PET-OMat-S (machine-learned potential) predicts that B2 RuSc (Pm-3m) has a volume of 16.6 Å³/atom. Experiment gives it a volume of 16.43 Å³/atom (diffraction). EAM (force field) predicts that B20 AlPt (P2<sub>1</sub>3) has a volume of 15.3 Å³/atom. GGA-PBE predicts that AgCuSn<sub>2</sub> (P-3m1) has a volume of 21.6 Å³/atom. GGA-PBEsol gives antiperovskite Sc3AlC (Pm-3m) a volume of 17.9 Å³/atom. LDA gives KBa3 (Fm-3m) a volume of 55.9 Å³/atom. GGA-PBEsol predicts that 2H-CSi (P6<sub>3</sub>mc) (biaxially strained by +2% in the (0001) plane) has a volume of 10.7 Å³/atom. In the lab, unstrained CSi (P63mc) shows a volume of 10.34 Å³/atom (diffraction). optB86b-vdW predicts that Hf (Fm-3m) has a volume of 21.9 Å³/atom. In experiments on Hf (P63/mmc), the volume is 22.38 Å³/atom (diffraction). GGA-PBEsol predicts that MoNb (Cmme) has a volume of 16.3 Å³/atom. PET-OMAD-S (machine-learned potential) gives delta-TiH2 (Fm-3m) (at 6 GPa) a volume of 6.7 Å³/atom. Experiment gives TiH2 (Fm-3m) at ambient pressure a volume of 7.42 Å³/atom (diffraction). r²SCAN predicts that AuCuIn (F-43m) has a volume of 20.0 Å³/atom. LDA gives L12 LaPd<sub>3</sub> a volume of 17.4 Å³/atom. As measured, it has a volume of 18.85 Å³/atom (diffraction). GGA-PBEsol predicts that MgGeP2 (P3m1) has a volume of 22.4 Å³/atom. GGA-PBE gives Ba (I4/mmm) a volume of 63.7 Å³/atom. As measured, Ba (Im-3m) has a volume of 63.44 Å³/atom (300 K, diffraction). GGA-PBEsol predicts that HfSeSi (P4/nmm) has a volume of 17.6 Å³/atom. When it is measured, the volume is 18.27 Å³/atom (diffraction). GGA-PBEsol predicts that Heusler Cu<sub>2</sub>InZr has a volume of 16.0 Å³/atom. In experiments on it, the volume is 16.15 Å³/atom (diffraction). GGA-PBE gives Cs<sub>2</sub>F<sub>6</sub>Ni (Fm-3m) a volume of 20.8 Å³/atom. LDA predicts that hexagonal La<sub>2</sub>O<sub>3</sub> (at 6 gigapascals) has a volume of 14.9 Å³/atom. Experiment gives La2O3 (Ia-3) at ambient pressure a volume of 18.62 Å³/atom (diffraction). GGA-PBEsol gives vacancy-ordered double perovskite Cl<sub>6</sub>Rb<sub>2</sub>Ti (Fm-3m) a volume of 26.7 Å³/atom. Measurements on it find a volume of 27.13 Å³/atom (diffraction). GGA-PBEsol predicts that TaNbMoP3 (P-6) has a volume of 15.0 Å³/atom. MACE-MPA-0 (machine-learned potential) gives Ge (at 4 gigapascals) a volume of 22.3 Å³/atom. In the lab, Ge (Fd-3m) at ambient pressure shows a volume of 22.63 Å³/atom (diffraction). r²SCAN predicts that Mg<sub>2</sub>N<sub>2</sub>Pb (P-3m1) has a volume of 14.5 Å³/atom. PBE+D3(BJ) gives MgO (biaxially strained by +1% in the (111) plane) a volume of 9.5 Å³/atom. In the lab, unstrained MgO (Fm-3m) shows a volume of 9.35 Å³/atom (300 K, diffraction). PET-OMAD-S (machine-learned potential) predicts that Cu<sub>3</sub>SbTe<sub>4</sub> (P-43m) has a volume of 24.1 Å³/atom. r²SCAN predicts that MgPbSe<sub>2</sub> (P4/mmm) has a volume of 25.6 Å³/atom.